With r²SCAN, we obtain for MgCdSn2O4 [Pm] (on the lattice of MgCdZn2O4) an average nearest-neighbour interatomic distance of 1.974 angstrom and a mean Sn-site bond distance (CN = 4) of 2.097 angstrom.
With PBEsol, we obtain for hexagonal La1 Ni1 Zn1 [P-62m] an a of 7.115 angstrom, a length of lattice vector c of 3.900 angstrom, a mass density of 7.663 g cm⁻³ and an average nearest-neighbour interatomic distance of 2.719 angstrom. Measurements on it find a = 7.285, c = 3.938 Å (single crystal, single-crystal diffraction).
With HSE06@PBE, we obtain for orthorhombic lithium metagermanate (Li2GeO3) [Cmc21] ((010) in-plane biaxial strain of +1%) a computed bandgap energy of 5.34 eV. When unstrained Li2GeO3 (Cmc21) is measured, the optical gap is 6.0 eV.
Calculations on an isolated sheet of indium monotelluride (InTe) (in the InSe lattice) with HSE06@PBE yield an EA of 3.52 eV.
With PBEsol, we obtain for orthorhombic Ag1 Au1 Ga4 [Pmn21] (under biaxial strain of +1.6% in the (010) plane, other dimensions fixed) an average nearest-neighbour interatomic distance of 2.675 angstrom, a minimum first-shell coordination distance d_min of Au of 2.614 angstrom and a maximum first-shell Au–neighbour separation r_max of 2.967 angstrom.
With HSE06, we obtain for SiSn [R3m] a computed Eg^dir of 1.053 eV.
With PBE0, we obtain for B3 aluminum antimonide (+1.6% strain along the [110] axis, no transverse cell relaxation) a computed Eg^dir of 2.593 eV. Measurements on AlSb (F-43m) find a smallest direct gap of 2.22 eV (single crystal, 300 K, p-type, electroreflectance).
Calculations on monoclinic C5 Ta3 V2 [C2/m] with LDA (VWN) yield a D(E) averaged from about 0.2 eV below to about 0.2 eV above EF of 0.483 states/eV per atom.
Calculations on monoclinic ordered Ta0.5Nb0.5N [C2] with PBE0@PBE yield a computed Eg^dir of 2.017 eV.
With PBEsol, we obtain for smithsonite (zinc carbonate) an effective mass of electrons of 0.68 m_e.
With LDA, we obtain for trigonal Cu1 Pt1 [P3m1] a formation enthalpy of -0.09 eV per atom.
Calculations on monoclinic ordered NbAs0.25P0.75 [C2] (uniaxially strained by +2.4% along [010]) with PBE yield a V/N of 16.6 Å^3/atom.
With r²SCAN, we obtain for orthorhombic Co1 Ni1 W2 [Pmmm] a D(E) averaged from about 0.2 eV below to about 0.2 eV above EF of 0.695 states/eV per atom and a mean Fermi velocity ⟨vF⟩ of 3.818 10⁵ m/s.
With PBEsol, we obtain for monoclinic Cd1 O4 Sn2 Zn1 [Cm] (remark: doubtful: it includes the strain energy of another functional's geometry) a formation enthalpy of -1.18 eV per atom.
With PET-MAD-S 1.6+D3(BJ) (machine-learned potential), we obtain for tetragonal Ba3 Si4 [P42/mnm] ((110) in-plane biaxial strain of -0.75%) an E_strain of 0.834 meV/atom and a ⟨σ∥⟩ (tension positive) of -0.604 GPa.
Calculations on rhombohedral Al2 As5 In2 Sb1 [R3m] with LDA yield a D(E) averaged from about 0.2 eV below to about 0.2 eV above EF of 0.285 states/eV per atom.